First-principles data

- orthorhombic VZr2HfS8 (space group C222, orthorhombic): WC net magnetic moment μ 0.08 μB per atom
- orthorhombic TlFe2Te3 (space group Cmcm, orthorhombic), AFM ↑↓↑↓: HSEsol net magnetic moment μ 0.00 μB per atom
- orthorhombic NiPtFe (space group Amm2, orthorhombic): AM05 net magnetic moment μ 1.28 μB per atom
- Cr2ZrTi2CN4 (space group Imm2): HSE06 net magnetic moment μ 0.50 μB per atom
- monoclinic CoAuNa2O4 (space group Pm, monoclinic): r2SCAN net magnetic moment μ 0.00 μB per atom
- tetragonal Au6CoPd (space group I4/mmm, tetragonal): PBEsol net magnetic moment μ 0.25 μB per atom
- cubic RhFeMnGe (space group F-43m, cubic), -0.8% (111) biaxial strain: r2SCAN net magnetic moment μ 1.05 μB per atom
- orthorhombic ordered VPdGe0.5Si0.5 (space group Pmc2_1, orthorhombic): PBEsol+SOC net magnetic moment μ 0.31 μB per atom
- VNi (space group Pm-3m): HSE06 net magnetic moment μ 1.50 μB per atom
- MnBiO4 (space group I41/amd), spins parallel: TASK net magnetic moment μ 0.33 μB per atom
- orthorhombic Pd2Co (space group Immm, orthorhombic), +2.25% (001) biaxial strain: r2SCAN net magnetic moment μ 0.91 μB per atom
- tetragonal ordered Sr0.5Ca0.5RuO3 (space group P4/mmm, tetragonal), using the SrCaSn2O6 cell parameters: mTASK net magnetic moment μ 0.52 μB per atom
- D03 Fe3Ge: LDA net magnetic moment μ 1.20 μB per atom; vs observed: saturation moment per atom 1.323 μB (saturation magnetisation)
- CoNi7Si2 (space group I4/mmm): LDA (remark: not the ground state) net magnetic moment μ 0.29 μB per atom
- tetragonal CuSO4 (space group I-4, tetragonal), using the AgSO4 cell parameters: r2SCAN+SOC (remark: doubtful: the cells may be in different spin or electronic states, so their differences needn't come from the stated change) net magnetic moment μ 0.17 μB per atom
- CsUF6 (space group R-3): revM06 net magnetic moment μ 0.12 μB per atom
- rhombohedral TiNiO3 (space group R32, rhombohedral), -4.5% biaxial strain in (0001), no Poisson relaxation: PBEsol (remark: not the ground state; doubtful: the cell isn't fully relaxed) net magnetic moment μ 0.39 μB per atom; vs observed: unstrained TiNiO3 (R-3): saturation moment per atom 0.446 μB (in a saturating field, 1.5 K, pulsed-field magnetisation)
- Mo3InO9 (space group P6mm), +1.2% uniaxial strain along [0001]: HSE06 net magnetic moment μ 0.08 μB per atom
- rhombohedral Ga4Fe3Mn (space group R3, rhombohedral): r2SCAN net magnetic moment μ 1.19 μB per atom
- cubic ordered K0.5Rb0.5UO3 (space group Fm-3m, cubic): LDA+U net magnetic moment μ 0.20 μB per atom
- CuGe2O5 (space group P-1): PBEsol+SOC net magnetic moment μ 0.12 μB per atom
- monoclinic V5MgO12 (space group C2, monoclinic), -2% uniaxial strain parallel to [100]: PBEsol net magnetic moment μ 0.17 μB per atom
- cubic GaCuMn2 (space group F-43m, cubic): LDA net magnetic moment μ 0.07 μB per atom
- NbW4CrN6 (space group P-6m2), spins alternating (10-10) planes: PBEsol net magnetic moment μ 0.00 μB per atom